Calculated properties

GGA-PBEsol predicts that a (010)-oriented surface of cementite-type Pd₃P (t_film = 11.1 Å) has a surface energy of 1.51 J/m2. GGA-PBE predicts that magnesium incorporated on the gallium sublattice (Mg_Ga) in ordered Sc₀.₅Ga₀.₅N (R-3m) (1 out of 7) has a lattice constant a of 3.147 Å, a lattice constant c of 14.99 Å, a mean distance from the doped site to its 6 nearest neighbours of 2.225 Å and a change in volume per atom of 0.579 %. GGA-PBEsol predicts that a (100)-oriented surface of ordered GaAs₀.₄Sb₀.₆ (Imm2) (t_film = 6.3 Å) has an electron affinity of 4.72 eV. HSE predicts that NaLiCu2Hf4Se10 (Amm2) (remark: doubtful: it includes the strain energy of another functional's geometry) has an energy of mixing from NaCuHf2Se5 and LiCuHf2Se5 in the Cmcm structure of 0.602 meV/atom. rev-vdW-DF2 gives Mo₂ReS₃Se₃ (Cm) an energy of formation of -0.65 eV/atom. HSE06@PBE gives a neutral Ge-on-Hf antisite in HfGeO4 (I41/a) (24-atom cell) a theoretical widest gap near the Fermi level of 3.454 eV and a theoretical gap between filled and empty levels of 3.454 eV. r²SCAN predicts that the neutral arsenic vacancy (V_As) in ordered NiAs₀.₅Sb₀.₅ (P-6m2) (32-atom cell, μi = μi(pure element)) (remark: doubtful: it includes the strain energy of another functional's geometry) has a defect formation energy of 1.58 eV. r²SCAN gives a (100)-oriented surface of WMo₅ (C2/m) (t_film = 7.7 Å) a work function of 4.19 eV. GGA-PBEsol predicts that the (11-20) surface of CaMgSi (P-6m2) (9.1 Å film) has a mean distance to the nearest neighbour of 2.785 Å, a distance between the film's outermost nuclei of 7.774 Å and a shortest distance between two atoms of 2.613 Å. PET-MAD-S 1.6 (machine-learned potential) predicts that Pb3SiGe4 (P-43m) has a highest zone-centre vibration of the computed cell of 328.0 cm⁻¹ and an energy of mixing from SiGe and PbGe in the F-43m structure of 39.30 meV/atom. GGA-PBEsol gives a (010)-oriented surface of HfSnO₄ (Cmmm) (t_film = 3.4 Å) a surface energy of 2.09 J/m2. GGA-PBE gives a (001)-oriented surface of open-framework Si (Si24) (slab thickness 6.4 Å, H-passivated) an ionization energy of 4.55 eV. revPBE+D3(BJ) gives a (11-20)-oriented surface of ordered In₀.₈Ga₀.₂As₀.₄Sb₀.₆ (R3m) (t_film = 6.8 Å) a theoretical band gap of 0.46 eV. PBE+D3(BJ) gives a sheet of InGaSSe (R3m) (3 layers) a mean distance to the nearest neighbour of 2.513 Å, a height between the outermost atoms of 21.06 Å and a mean spacing of the layers of 8.008 Å. RPBE gives La₆In₂CO (P4/mmm) (remark: doubtful: it includes the strain energy of another functional's geometry) an energy of formation of -0.86 eV/atom. LDA gives a neutral iron-on-hafnium antisite defect (Fe_Hf) (13-fold site) in Hf₆FeGa₂ (P-62m) (27-atom cell, μi = μi(pure element)) (remark: doubtful: it includes the strain energy of another functional's geometry) a defect formation energy of 1.71 eV. GGA-PBE predicts that a (100)-oriented surface of BaPb (Cmcm) (t_film = 5.3 Å) has a surface energy of 0.57 J/m2. GGA-PBEsol predicts that a neutral cobalt-on-aluminum antisite defect (Co_Al) (14-fold site) in Ru₂CoNiAl₄ (R-3m) (supercell of 32 atoms) has a density of states within about 0.4 eV of the Fermi level of 0.425 states/eV per atom, a spin polarisation near the Fermi level of -19.58 %, a net spin moment of the cell of 2.946 μB and a largest spin moment on one atom of 1.773 μB. GGA-PBE predicts that WAs₂ (C2/m) has a lattice constant a of 9.166 Å, a lattice constant b of 3.350 Å, a lattice constant c of 7.743 Å, a density of 10.68 g/cm³, a mean distance to the nearest neighbour of 2.568 Å and a β of the conventional cell of 119.2 °. Measurements on it find a = 9.079, b = 3.318, c = 7.692 Å (on the paper's own axes). GGA-PBE predicts that hexagonal MoP has a volume of 14.6 Å³/atom. Experiment gives it a volume of 14.35 Å³/atom (diffraction). PBEsol+D3(BJ) gives a (11-20)-oriented surface of ordered Ga₀.₅Al₀.₅P₀.₅Sb₀.₅ (P3m1) (t_film = 16.4 Å) an ionization energy of 4.60 eV. GGA-PBEsol predicts that silver incorporated on the magnesium sublattice (Ag_Mg) (7-fold site) in Mg₃Sb₂ (P-3m1) (1 out of 18) has a lattice constant a of 4.530 Å, a lattice constant c of 7.193 Å, a mean distance from the doped site to its 7 nearest neighbours of 2.889 Å and a change in volume per atom of -0.927 %. GGA-PBEsol predicts that a (11-20)-oriented surface of ZrTi₂ (P-6m2) (t_film = 9.4 Å) has a work function of 4.29 eV. PBEsol+D3 gives ordered K₂Se₀.₇₅S₀.₂₅ (Pm-3m) (remark: doubtful: it includes the strain energy of another functional's geometry) an energy of mixing from K2Se and K2S in the Fm-3m structure of 2.258 meV/atom. rev-vdW-DF2 gives Hf₃SiO₈ (Immm) (remark: doubtful: it includes the strain energy of another functional's geometry) an energy of formation of -3.42 eV/atom. optB88-vdW gives a neutral scandium-on-indium antisite defect (Sc_In) (site 2 of 3) in ordered Sc₀.₅In₀.₅N (Amm2) (supercell of 24 atoms) a theoretical widest gap near the Fermi level of 0.924 eV and a theoretical gap between filled and empty levels of 0.924 eV. GGA-PBEsol predicts that a film with its surfaces parallel to the (010) planes of FeSb₂ (approximately 13 Å thick, with Sn on the outermost Sb sites) (remark: doubtful) has a spin polarisation near the Fermi level of 7.75 %. PET-OMAD-S (machine-learned potential) gives a (10-10)-oriented surface of TiN (P6₃/mmc) (t_film = 10.1 Å) a surface energy of 2.36 J/m2. PET-OMAD-S (machine-learned potential) gives the (110) surface of PbSnTe2 (P4/mmm) (19.4 Å film) a surface energy of 0.20 J/m2. GGA-PBEsol gives the (11-20) surface of CoAg (R-3m) (5.3 Å film) a mean distance to the nearest neighbour of 2.437 Å, a distance between the film's outermost nuclei of 4.230 Å and a shortest distance between two atoms of 2.275 Å. GGA-PBEsol gives cubic CdIn₂S₄ an energy of formation of -0.64 eV/atom. r²SCAN predicts that a (100)-oriented surface of Al₃Sn (I4/mmm) (t_film = 6.4 Å) (remark: doubtful: it includes the strain energy of another functional's geometry) has a surface energy of 0.60 J/m2.